DFT-HSE06 predicts that a nanosheet of WSe2 (tungsten diselenide) has a theoretical widest band gap in the vicinity of the Fermi level of 2.086 eV and a theoretical highest occupied to lowest unoccupied eigenvalue gap of 2.086 eV.

vdW-DF-C09 predicts that a neutral Al antisite on the Cu site (4-fold site) in monoclinic Cu3In2AlO6 [C2/m, no. 12] (36-atom cell) has a theoretical widest band gap in the vicinity of the Fermi level of 0.480 eV and a theoretical highest occupied to lowest unoccupied eigenvalue gap of 0.028 eV.

DFT-r2SCAN predicts that a neutral Na-on-W antisite in Na2WO4 [Fd-3m] (56-atom cell) has a theoretical widest band gap in the vicinity of the Fermi level of 4.062 eV and a theoretical highest occupied to lowest unoccupied eigenvalue gap of 0.000 eV.

PBE0 gives a neutral Te-site vacancy (next to 2 Hg and 2 Zn) in monoclinic CdHg2Zn2Te5 [Cm, no. 8] (30-atom cell) a theoretical widest band gap in the vicinity of the Fermi level of 2.467 eV and a theoretical highest occupied to lowest unoccupied eigenvalue gap of 2.467 eV.

Experimentally, MoSSe (P3m1) has a band gap of 1.96 eV (film, 1 layer, 13 K, scanning tunnelling spectroscopy). mBJ gives a Sb-for-Se substitution in 3R-MoSSe [R3m, no. 160] (25% Sb) a theoretical widest band gap in the vicinity of the Fermi level of 0.472 eV and a theoretical highest occupied to lowest unoccupied eigenvalue gap of 0.000 eV.

r2SCAN+rVV10 predicts that a Bi-for-Pb substitution in orthorhombic ScPb2TaO6 [Pmm2, no. 25] (1 in 8) has a theoretical widest band gap in the vicinity of the Fermi level of 2.826 eV and a theoretical highest occupied to lowest unoccupied eigenvalue gap of 0.000 eV.

DFT-HSE06 gives trigonal HgZnS2 [P3m1, no. 156] a theoretical widest band gap in the vicinity of the Fermi level of 1.306 eV and a theoretical highest occupied to lowest unoccupied eigenvalue gap of 1.306 eV.

Experimentally, undoped Ga2O3 (α, corundum, R-3c) has a band gap of 5.1 eV. HSE06@PBE predicts that Y substituting for Ga in α-Ga2O3 [R-3c] (1 in 16) has a theoretical widest band gap in the vicinity of the Fermi level of 4.368 eV and a theoretical highest occupied to lowest unoccupied eigenvalue gap of 4.368 eV.

Experiment gives undoped AlN (wurtzite, P63mc) a band gap of 5.9 eV (300 K). DFT-PBEsol gives a C-for-N substitution in wurtzite aluminum nitride [P6_3mc, no. 186] (under +2.4% of biaxial strain in the (0001) plane, 1 in 24) a theoretical widest band gap in the vicinity of the Fermi level of 3.026 eV and a theoretical highest occupied to lowest unoccupied eigenvalue gap of 0.410 eV.

DFT (LDA) predicts that neutral interstitial F in trigonal K2GeF6 (potassium hexafluorogermanate) [P-3, no. 147] (27-atom cell) has a theoretical widest band gap in the vicinity of the Fermi level of 4.249 eV and a theoretical highest occupied to lowest unoccupied eigenvalue gap of 1.294 eV.

DFT (LDA) gives trigonal Sc2InN3 [P-3m1, no. 164] a theoretical widest band gap in the vicinity of the Fermi level of 0.324 eV and a theoretical highest occupied to lowest unoccupied eigenvalue gap of 0.324 eV.

DFT-HSE06 predicts that a neutral Zn-site vacancy in cubic spinel zinc gallate (28-atom cell) has a theoretical widest band gap in the vicinity of the Fermi level of 2.251 eV, a theoretical highest occupied to lowest unoccupied eigenvalue gap of 1.372 eV, a total spin magnetic moment of the cell of 2 μ_B and a largest local spin magnetic moment μ_spin of 0.440 μ_B.

In experiments on undoped Si (4-layer polytype, P63/mmc), the band gap is 1.2 eV (optical transmission). DFT-PBE gives neutral interstitial Li in lonsdaleite silicon (36-atom cell) a theoretical widest band gap in the vicinity of the Fermi level of 0.542 eV and a theoretical highest occupied to lowest unoccupied eigenvalue gap of 0.000 eV.

DFT (LDA) gives Zr substituting for Y (site 2 of 3) in Y6ScInN8 [C2/m] (1 in 12) a theoretical widest band gap in the vicinity of the Fermi level of 0.413 eV and a theoretical highest occupied to lowest unoccupied eigenvalue gap of 0.000 eV.

As measured, Al0.2Ga0.8As (alloy, F-43m) has a band gap of 1.76 eV (film, low temperature, -400 mV bias, photocurrent onset). DFT-PBE predicts that Ga4AlAs5 [R3m] has a theoretical widest band gap in the vicinity of the Fermi level of 0.280 eV and a theoretical highest occupied to lowest unoccupied eigenvalue gap of 0.280 eV.

DFT-PBE predicts that orthorhombic HfSn2GeO8 [Cmm2, no. 35] has a theoretical widest band gap in the vicinity of the Fermi level of 2.055 eV and a theoretical highest occupied to lowest unoccupied eigenvalue gap of 2.055 eV.